{"compound": "NaInO2", "space_group": "R-3m", "system": "-0.5% uniaxial strain along [0001]", "method": "PBE0@PBE", "calculated lowest direct band-gap energy E_dir [eV]": 4.298, "experimental value": "NaInO2 (R-3m): optical gap 3.85 eV (from a Tauc plot, at an unstated temperature, by diffuse reflectance, on a powder)"}
{"compound": "BeTe", "space_group": "F-43m", "system": "+0.8% biaxial strain in the (001) plane", "method": "PBEsol+D3", "calculated lowest direct band-gap energy E_dir [eV]": 3.531, "experimental value": "unstrained BeTe (F-43m): smallest direct gap 4.2 eV"}
{"compound": "PbSe", "space_group": "Fm-3m, #225", "system": "at the lattice parameters of BaSe", "method": "GW (G0W0@LDA)", "calculated lowest direct band-gap energy E_dir [eV]": 0.998, "experimental value": "unstrained PbSe (rocksalt, Fm-3m): smallest direct gap 0.29 eV (300 K, direct)"}
{"compound": "ilmenite-type ZnSiO3", "space_group": "R-3", "method": "HSE06@PBE", "calculated lowest direct band-gap energy E_dir [eV]": 6.027}
{"compound": "zinc blende AlAs", "system": "under 1 GPa", "method": "HSE06", "calculated lowest direct band-gap energy E_dir [eV]": 2.983, "experimental value": "AlAs (zinc blende, F-43m) at ambient pressure: smallest direct gap 3.03 eV (300 K)"}
{"compound": "Li3Sb", "space_group": "Fm-3m", "method": "HSE06@PBE", "calculated lowest direct band-gap energy E_dir [eV]": 3.042, "experimental value": "Li3Sb (Fm-3m): smallest direct gap 3.1 eV (film, optical)"}
{"compound": "ordered Ge0.5Si0.5C", "space_group": "R3m, #160", "method": "revTPSS", "remark": "doubtful: the gap is so narrow that the bands may be crossed or inverted", "calculated lowest direct band-gap energy E_dir [eV]": 1.815}
{"compound": "B3 BeSe", "system": "uniaxial strain ∥ [111]: -1.5%", "method": "r²SCAN", "calculated lowest direct band-gap energy E_dir [eV]": 4.960, "experimental value": "unstrained BeSe (zincblende, F-43m): smallest direct gap 5.5 eV (direct gap at zone centre)"}
{"compound": "cubic BAs", "space_group": "F-43m", "system": "+3% uniaxial strain along [111]", "method": "GFN1-xTB (tight binding)", "calculated lowest direct band-gap energy E_dir [eV]": 2.720, "experimental value": "unstrained BAs (zinc blende, F-43m): smallest direct gap 4.12 eV (300 K, spectroscopic ellipsometry)"}
{"compound": "rock salt NaBr", "method": "GW (G0W0@PBE)", "calculated lowest direct band-gap energy E_dir [eV]": 6.834, "experimental value": "band gap 7.5 eV (NaCl structure)"}
{"compound": "CdInAlO4", "space_group": "R3m, #160", "method": "RPBE", "calculated lowest direct band-gap energy E_dir [eV]": 1.070}
{"compound": "2H-SiC", "system": "+1% equibiaxial strain in (10-10), other strain components zero", "method": "GW (G0W0@PBE)", "calculated lowest direct band-gap energy E_dir [eV]": 4.937, "experimental value": "unstrained SiC (cubic, F-43m): smallest direct gap 6.0 eV (300 K)"}
{"compound": "MgBe2N2", "space_group": "P-3m1", "system": "+1% uniaxial strain along [0001]", "method": "PBE0", "calculated lowest direct band-gap energy E_dir [eV]": 6.980}
{"compound": "CaGaSnH", "space_group": "P3m1, #156", "method": "HSE06@PBE", "calculated lowest direct band-gap energy E_dir [eV]": 1.628}
{"compound": "B3 AlP", "system": "uniaxial strain ∥ [001]: +2%, transverse dimensions constant", "method": "PBE", "calculated lowest direct band-gap energy E_dir [eV]": 2.860, "experimental value": "unstrained AlP (zincblende, F-43m): smallest direct gap 3.62 eV (298 K)"}
{"compound": "BaSiF6", "space_group": "R-3m", "method": "WC", "calculated lowest direct band-gap energy E_dir [eV]": 7.663}
{"compound": "cubic ZnSe", "system": "-1% isotropic strain within the (111) plane", "method": "PBE", "calculated lowest direct band-gap energy E_dir [eV]": 1.121, "experimental value": "unstrained ZnSe (cubic, F-43m): band gap 2.6 eV"}
{"compound": "chalcopyrite LiGaTe2", "method": "HSE06@PBE", "calculated lowest direct band-gap energy E_dir [eV]": 2.529, "experimental value": "band gap 2.31 eV (chalcopyrite)"}
{"compound": "cuprite Cu2O", "method": "HSE06", "calculated lowest direct band-gap energy E_dir [eV]": 2.100, "experimental value": "band gap 2.0 eV (0 K)"}
{"compound": "Li2O", "space_group": "Fm-3m", "system": "at 8 GPa", "method": "PBEsol", "calculated lowest direct band-gap energy E_dir [eV]": 5.956}
{"compound": "zinc blende CuCl", "method": "PBEsol0", "calculated lowest direct band-gap energy E_dir [eV]": 2.355, "experimental value": "band gap 3.5 eV (direct, approximate)"}
{"compound": "brucite MgH2O2", "system": "+3% equibiaxial strain in (0001), other strain components zero", "method": "HSE06@PBE", "calculated lowest direct band-gap energy E_dir [eV]": 6.053}
{"compound": "rock-salt BaS", "space_group": "Fm-3m", "method": "PBE0", "calculated lowest direct band-gap energy E_dir [eV]": 3.903, "experimental value": "smallest direct gap 3.94 eV (NaCl type, single crystal, 2 K, direct gap at X point)"}
{"compound": "LiF", "space_group": "Fm-3m", "system": "at 6 GPa", "method": "WC", "calculated lowest direct band-gap energy E_dir [eV]": 9.474, "experimental value": "LiF (Fm-3m) at ambient pressure: band gap 13.6 eV (direct)"}